ScTl2InCl6 (space group R3), -3% uniaxial strain along [1-100]
functional: GGA-PBEsol
a: 7.415 Å
unit-cell edge length c: 18.83 Å
density: 4.248 g/cm³
mean nearest-neighbor separation: 2.660 Å
minimum distance from Tl to its nearest neighbors: 3.117 Å
longest Tl–X distance (X = first-shell neighbor): 3.240 Å

Mn₄SSeTe₃Zn (space group Cm, monoclinic)
functional: MACE-MPA-0 (machine-learned potential)
remark: not the ground state; without LO-TO splitting
ω_max(Γ): 279 1/cm

AgH₆Rb₂Rh (space group P-3m1, trigonal), -1.5% equibiaxial strain in (0001)
functional: optB88-vdW
strain energy Es: 1.135 meV per atom
⟨σ∥⟩ (tension positive): -0.773 GPa

Hf2ZrCN2 (space group I4mm)
functional: GGA-PBEsol
volume: 11.8 Å3/atom

Cu₃PY (space group P4mm, tetragonal)
functional: r²SCAN
density: 6.776 g/cm³
mean nearest-neighbor separation: 2.439 Å
a: 3.843 Å
unit-cell edge length c: 5.152 Å
average distance from the Cu site to its first coordination shell: 2.345 Å

As₂LuNaO₇ (space group C2, monoclinic)
functional: GGA-PBEsol
Debye temperature from elastic constants: 370.5 K

ordered Al₀.₇₅In₀.₂₅N (space group P-43m, cubic)
functional: RPA@r²SCAN
mixing enthalpy with respect to F-43m AlN and F-43m InN: 56.96 meV per atom

V5Fe (space group Cmmm)
functional: HSE
remark: without LO-TO splitting
ω_max(Γ): 330 1/cm

YLuNb2O8 (space group C2)
functional: HSE
Γ-point frequency of the computational cell's topmost phonon branch: 831.6 1/cm
mixing enthalpy with respect to C2/c YNbO₄ and C2/c LuNbO₄: 0.759 meV per atom

FGdSe (space group P4/nmm, tetragonal)
functional: SevenNet-l3i5+D3(BJ) (machine-learned potential)
frequency of the lowest Γ-point optical mode (negative values denote imaginary frequencies): 71.36 1/cm

AlAuLa (space group C2/m, monoclinic)
functional: GGA-PBEsol
speed of sound (longitudinal, polycrystalline): 3.176 km s⁻¹
speed of sound (shear waves, polycrystal): 1.574 km s⁻¹
Debye temperature from elastic constants: 181.5 K

BaPb2F6 (space group Immm), at 5 GPa
functional: r²SCAN0
calculated minimum direct band gap: 7.259 eV

AsIn₄NPSb (space group Cm, monoclinic), uniaxial [010] strain of +0.75%
functional: optB88-vdW
volume: 26.6 Å3/atom

Au₂BiIn (space group Pm, monoclinic), under 4 GPa
functional: HSE
remark: doubtful: it relaxed to a cell whose proportions differ from the given one's by over 8%
density of states N(E) averaged over approximately EF ± 0.2 eV: 0.334 states/eV per atom
average electron speed at the Fermi level: 9.971 10⁵ m/s

LuIn2GaO6 (space group P-6m2)
functional: GGA-PBEsol
bulk modulus K: 164 GPa

Ag₂BaInSn (space group Imm2, orthorhombic)
functional: GGA-PBEsol
volume: 26.2 Å3/atom

ordered Al₀.₅In₀.₅N (space group P-4m2, tetragonal), uniaxial [100] strain of +2%
functional: GGA-PBEsol
remark: doubtful
total (electronic + ionic) dielectric constant: 11.1

Al₂GaNP₂ (space group Imm2, orthorhombic)
functional: GGA-PBEsol
remark: doubtful
direction-averaged optical dielectric constant: 9.482
static refractive index n(0) averaged over directions: 3.079

discandium carbide (space group Pnnm, orthorhombic)
functional: GGA-PBEsol
remark: doubtful
electron-phonon coupling parameter: 0.518
electron mean free path at 300 K: 1.957 nm

Al₃PtTi₂ (space group R-3m, rhombohedral)
functional: HSE
c44: 105.5 GPa
Voigt-Reuss-Hill Poisson ratio ν_VRH: 0.226
speed of sound (longitudinal, polycrystalline): 6.578 km s⁻¹
speed of sound (shear waves, polycrystal): 3.915 km s⁻¹
Debye temperature from elastic constants: 517.5 K

tungsten diarsenide (space group C2/m, monoclinic), +1.2% equibiaxial strain in (010)
functional: r²SCAN
calculated VBM–CBM gap: 0.00 eV

Pt2AlGaGe2 (space group P-4m2)
functional: HSE
remark: doubtful
density of states N(E) averaged over approximately EF ± 0.4 eV: 0.310 states/eV per atom

m-hafnium oxide, uniaxial [001] strain of +2%
functional: r²SCAN
remark: without LO-TO splitting
ω_max(Γ): 782 1/cm
experiment: unstrained HfO2 (P21/c): highest zone-centre phonon 773 cm⁻¹ (Raman scattering)

AlNi₂Ta (space group P4/mmm, tetragonal)
functional: GGA-PBEsol
frequency of the lowest Γ-point optical mode (negative values denote imaginary frequencies): 143.2 1/cm